Calculated properties

Nb3Si2 (P4/mbm) was studied in r2SCAN, where its magnetization M equals 0.00 μ_B/atom.
tetragonal cesium lead bromide was studied in r²SCAN+rVV10, where its heat of formation equals -1.47 eV atom⁻¹.
Within HSE06, of the electrons alone, at long wavelengths, Cs₂PbF₆ (P3̄m1) is found to have a Δn of 0.024 and an index of refraction (n) of 1.480.
CaSc2O4 (Pnma) was studied in r2SCAN, where its heat of formation equals -3.69 eV atom⁻¹.
Within r2SCAN, fluorite-type NbH2 (Fm-3m) is found to have an electron-phonon resistivity at 300 K of 13.5 μΩ-cm.
Within r2SCAN, Sr₃Ca₂SnS₆ (C2/m) is found to have a heat of formation of -2.10 eV atom⁻¹.
Within r2SCAN, TlRa₂AgTe₄ (I4̄2m) is found to have a magnetization M of 0.00 μ_B/atom.
Within r²SCAN+rVV10, NbPS (Immm) is found to have a magnetization M of 0.00 μ_B/atom.
Within r2SCAN, cubic BAs (F-43m) (temperature: 300) is found to have a lattice thermal conductivity along the most conductive direction at 300 K (BTE, r2SCAN) of 1404.5 W/m·K, an isotopically pure average lattice thermal conductivity at 300 K (r2SCAN, BTE) of 1649.56 W/m·K, a 4-phonon to total scattering rate ratio for heat-carrying modes (phonon BTE, r2SCAN, 300 K) of 24 %, a Λ50 at 300 K (phonon BTE, r2SCAN) of 1288.1 nm, a κL along a at 300 K (BTE, r2SCAN) of 1404.5 W/m·K and a lattice contribution to the thermal conductivity along b at 300 K (Boltzmann transport, r2SCAN meta-GGA) of 1404.5 W/m·K. Experiment gives it a thermal conductivity of 2400 W/(m K) (295 K, nanosecond TDTR with no transducer).
Within r2SCAN, Ba₄Ti₃Si₃O₁₆ (Cm) is found to have a calculated band gap of 4.32 eV.
Within HSE06, rubidium germanium iodide (Pna2₁) is found to have a calculated direct band gap of 1.96 eV and a bandgap calculated with spin–orbit coupling (SOC) of 1.83 eV.
Within r2SCAN, CLYB (Fm3̄m) is found to have a high-frequency dielectric constant ε∞ (r2SCAN) of 3.17.